First-principles data

1. Al3InN4 in Cm, +0.75% uniaxial strain along [010]: HSE06@PBE computed bandgap energy 3.52 eV
2. CaCl2 in Fm-3m: GW (G₀W₀@PBE) computed bandgap energy 7.58 eV; vs measured: CaCl2 (Pnnm): band gap = 10.5 eV (single crystal, XPS and quantum yield)
3. MnO2 in Fd-3m, spins ferromagnetic: mBJ (remark: doubtful: the pseudopotential, basis or grid may have caused an error) computed bandgap energy 1.56 eV; vs measured: MnO2 (P42/mnm): band gap = 0.26 eV (powder)
4. Tl2Pb2CuO6 in I4/mmm: r²SCAN computed bandgap energy 0.00 eV
5. W2MoO9 in Cmmm, +3.6% biaxial strain in the (001) plane: HSE06@PBE computed bandgap energy 1.79 eV
6. bixbyite indium(III) oxide: HSE06@PBE computed bandgap energy 2.33 eV; vs measured: band gap = 2.9 eV (cubic bixbyite, indirect)
7. Ga4AlN5 in Cm: HSE06@PBE computed bandgap energy 3.20 eV; vs measured: Al0.2Ga0.8N (alloy, P63mc): optical gap = 3.88 eV (film, n-type, on sapphire, from transmission cut-off near 320 nm, nominal composition, optical transmission)
8. TiTaW2Mo4 in P4/mmm: PBEsol computed bandgap energy 0.00 eV
9. Mg2CdCaSe4 in Cm, +3% biaxial strain in the (001) plane, other dimensions held: HSE06@PBE computed bandgap energy 2.55 eV
10. GaAl4P5 in I-4m2, +1% biaxial strain in the (001) plane: LAK computed bandgap energy 2.27 eV
11. hafnium silicate (HfSiO4) in Cmmm: GW (G₀W₀@PBE) computed bandgap energy 3.75 eV; vs measured: HfSiO4 (amorphous): band gap = 6.0 eV
12. LiLu4AlSe8 in F-43m, +2.4% biaxial strain in the (110) plane, other dimensions held: HSE06@PBE computed bandgap energy 1.41 eV